Simulation summary

Compound  Symmetry  System  Functional  Remark  Result  measured
SnZnS₂  #6  -  DFT-LDA  -  shear modulus (Hill average) 20.13 GPa; Young's modulus (Hill average) 49.92 GPa; Poisson's ratio (Hill average) 0.240  -
Mn₃SeO₆  #146  -  PET-OMat-S (machine-learned potential)  -  shear modulus (Hill average) 49.86 GPa; Young's modulus (Hill average) 126.7 GPa; elastic constant C11 175.7 GPa; elastic constant C12 67.56 GPa; elastic constant C13 51.35 GPa; elastic constant C33 144.6 GPa  -
Cd₈Se₃Te₅  #6  Pm ordering, 54% unlike pairs  HSE  doubtful: it includes the strain energy of another functional's geometry  energy relative to the Pm order with 46% unlike pairs -2.080 meV/atom  -
Zn₂PbP₂  #115  -  PET-MAD-S 1.6 (machine-learned potential)  -  lowest optical phonon at the zone centre (negative if imaginary) 29.79 cm⁻¹  -
GaAl  #164  +2.4% (0001) biaxial strain  GGA-PBE  -  volume 18.2 Å³ per atom  -
CuO  P42/mnm  -  r²SCAN  -  volume 11.7 Å³ per atom  CuO (C2/c): volume 10.11 Å³/atom (diffraction)
Co3Ni2Ru  P-3m1  -  SevenNet-l3i5 (machine-learned potential)  -  shear modulus (Hill average) 77.55 GPa; Young's modulus (Hill average) 209.8 GPa; elastic constant C11 391.1 GPa; elastic constant C12 186.5 GPa; elastic constant C13 148.1 GPa; elastic constant C33 387.3 GPa  -
ScInN₂  #123  -  DFT-LDA  -  volume 11.6 Å³ per atom  -
W₃Re  #10  under biaxial strain of +2% in the (001) plane, other dimensions fixed  GGA-PBE  -  density of states within about 0.2 eV of the Fermi level 0.752 states/eV per atom; mean Fermi velocity 5.711 10⁵ m/s; energy relative to the unstrained cell 27.21 meV/atom; mean in-plane stress, positive in tension 13.09 GPa  -
AgCuIn  #8  +1% (001) biaxial strain  r²SCAN  -  calculated band gap 0.00 eV  -
TiMo₂  #69  -  GGA-PBEsol  -  longest distance from Ti to its first shell of neighbours 2.744 Å  -
SnSi₃  #156  P = 1 GPa  GFN1-xTB (tight binding)  -  volume 23.8 Å³ per atom  -
TiWO₅  #26  -  r²SCAN  doubtful  electron effective mass 1.51 electron masses  -
MgZnSSe  P3m1  -  HSE  -  calculated band gap 2.89 eV  -
TaNbIn₂Se₄  #187  P = 1.5 GPa  GGA-PBEsol  -  change in volume -2.669 %  -
cubic K2TeCl6  Fm-3m  at 2 GPa  GGA-PBE  -  hole mass (harmonic mean over directions) 1.646 m_e  -
AuAlO2  R-3m  -  DFT-LDA  -  lowest optical phonon at the zone centre (negative if imaginary) 123.1 cm⁻¹; mean electronic relative permittivity 8.926; long-wavelength refractive index (mean over directions) 2.988  -
Y2Se2HI  Pmm2  -3% biaxial strain in the (010) plane  GGA-PBEsol  -  lattice constant a 3.650 Å; lattice constant b 3.910 Å; lattice constant c 9.288 Å; density 5.810 g/cm³; mean distance to the nearest neighbour 2.513 Å; shortest distance from I to its first shell of neighbours 2.946 Å  -
hcp Tc  P63/mmc  +2.4% uniaxial strain along [1-100]  r²SCAN  -  density of states within about 0.2 eV of the Fermi level 0.997 states/eV per atom; mean Fermi velocity 5.000 10⁵ m/s; uniaxial stress, positive in tension 8.311 GPa  -
SnSSe  #160  -  rev-vdW-DF2  -  volume 26.1 Å³ per atom  -
Ge₃Si₁₁  #160  -  Tersoff (force field)  -  volume 20.6 Å³ per atom  -
WPtSi  Pnma  on the lattice of TiPtSi  GGA-PBEsol  -  mean distance to the nearest neighbour 2.395 Å; mean distance from the W site to its 15 nearest neighbours 2.932 Å  -
alpha-magnesium chloride  #166  -  DFT-LDA  -  volume 20.9 Å³ per atom  volume 21.88 Å³/atom (diffraction)
Cu4Ga2O7  P63/mmc  -  GGA-PBEsol  -  volume 10.9 Å³ per atom  -